We ran PBEsol+SOC on InAl<sub>2</sub>Sb<sub>3</sub> (No. 156) (under 3 GPa pressure) and found that its directionally averaged hole effective mass (harmonic mean) is 0.110 m_0.
When SrHfO<sub>3</sub> (No. 127) is calculated with PBE, the calculated band gap E<sub>g</sub> is 3.72 eV. In experiments on SrHfO3 (cubic perovskite, Pm-3m), the band gap is 6.1 eV.
We ran PBE on LiCuCl<sub>2</sub> (No. 166) (under 3 GPa pressure) and found that its volume is 16.1 Å³/atom.
When TiTaB<sub>2</sub> (No. 166) is calculated with PBE, the volume is 11.9 Å³/atom.
When Cd<sub>2</sub>Hg<sub>2</sub>S<sub>3</sub>Se (No. 156) ((10-10) in-plane biaxial strain of +1%) is calculated with Stillinger-Weber (force field), the volume is 26.0 Å³/atom.
When ordered Mg<sub>0.5</sub>Zn<sub>0.5</sub>O (No. 160) ([11-20] axis strained uniaxially by +2.4%) is calculated with GW (G0W0 from PBE), the calculated minimum direct band gap is 3.129 eV. As measured, Mg0.5Zn0.5O (alloy, P63mc) has a band gap of 4.5 eV (film).
When rock-salt RbCl (Fm-3m) is calculated with HSE06@PBE, the calculated band gap E<sub>g</sub> is 6.23 eV. Experiment gives RbCl (Fm-3m) a band gap of 8.29 eV.
When SrCaTi2O6 (Cmcm) (-1.5% biaxial strain in the (010) plane) is calculated with PBEsol, the distance from titanium to the furthest atom in its first coordination sphere is 1.961 Å and the strain perpendicular to the (010) plane is 1.337 %.
When C<sub>5</sub>Si<sub>7</sub> (No. 8) is calculated with PBEsol, the volume is 12.0 Å³/atom.
When ordered Ga<sub>0.5</sub>Al<sub>0.5</sub>As (No. 46) is calculated with PET-MAD-S 1.6 (machine-learned potential), the ΔH<sub>f</sub> is -0.53 eV per atom.
We ran AM05 on InAuO (No. 123) and found that its calculated band gap E<sub>g</sub> is 0.00 eV.
We ran optB88-vdW on GeZrN<sub>2</sub> (No. 166) (remark: without LO-TO splitting) and found that its highest Γ-point phonon frequency is 544 cm^-1.
We ran PBEsol on In2GaSb2Bi (Imm2) (-3% uniaxial strain along [001]) and found that its unit cell dimension a is 4.625 Å, its b is 4.639 Å, its c-axis length is 18.68 Å, its theoretical density is 6.232 g/cm3, its mean nearest-neighbour (NN) spacing is 2.763 Å and its shortest Ga–X distance (X in the first shell) is 2.700 Å.
We ran rigid-ion Morse (force field) on TiO<sub>2</sub> (No. 154) (remark: without LO-TO splitting) and found that its highest Γ-point phonon frequency is 951 cm^-1. When TiO2 (rutile, P42/mnm) is measured, the highest zone-centre phonon is 24.78 THz (B2g mode, Raman scattering).
We ran LDA on defect chalcopyrite HgAl<sub>2</sub>Te<sub>4</sub> (under 4 GPa pressure) and found that its volume is 27.9 Å³/atom.
When HfNbNi<sub>6</sub> (No. 187) (in the HfZrNi<sub>6</sub> lattice) is calculated with PBEsol, the mean nearest-neighbour (NN) spacing is 2.530 Å and the mean distance between the niobium site and the 12 closest atoms is 2.618 Å.